RPBE run on HfWO4 in Cmmm, (010) face, 10.5 Å film finished: work function = 3.2 eV
PBEsol run on ordered W0.5Mo0.5Te2, 2D sheet finished: ionization potential (IP) = 4.9 eV
PBEsol run on MoCrSi2 in P21, (001) face, 9.4 Å film (remark: doubtful) finished: average DOS within approximately ±0.2 eV of the Fermi level = 0.786 states/eV per atom, highest spin moment of any atom = 1.469 μB
PBE run on FeCoSi4 in R-3m, (11-20) surface, 3.8 Å film (remark: doubtful) finished: work function = 4.5 eV
PBE run on CeRuPO in P4/nmm, (100) face, 6.0 Å film finished: specific surface energy = 1.5 J m-2
PBEsol run on InTaS2Se2 in P21/c, As_S, 25% As (remark: doubtful: the average over energy may be far from the value at the Fermi level itself, and can even change the other way) finished: average DOS within approximately ±0.4 eV of the Fermi level = 0.350 states/eV per atom
r²SCAN run on trirutile CoTa2O6 (remark: doubtful) finished: calculated band-gap energy = 1.6 eV [observed: band gap = 3.22 eV (trirutile, powder, UV-Vis diffuse reflectance)]
LDA run on Si3H, 2D sheet, with Br for the outermost H finished: electron affinity (EA) = 4.7 eV
PBEsol run on Sb4AsPS4 in Cm, (010) face, 3.9 Å film finished: specific surface energy = 0.3 J m-2
LDA run on ordered Mg0.4Zn0.6O in Cm, Cu_Zn (site 3 of 3), 1 in 9 finished: cell spin magnetic moment = 1 μB, highest spin moment of any atom = 0.553 μB
r²SCAN run on Ti5SiN8 in I-4, H_i^{0}, 28-atom cell, from the pure elements finished: defect formation enthalpy ΔH_f = 0.3 eV
r²SCAN run on Al3B5As8 in Cm, Si substituting for B (site 1 of 5), 10% Si finished: average DOS within approximately ±0.4 eV of the Fermi level = 0.109 states/eV per atom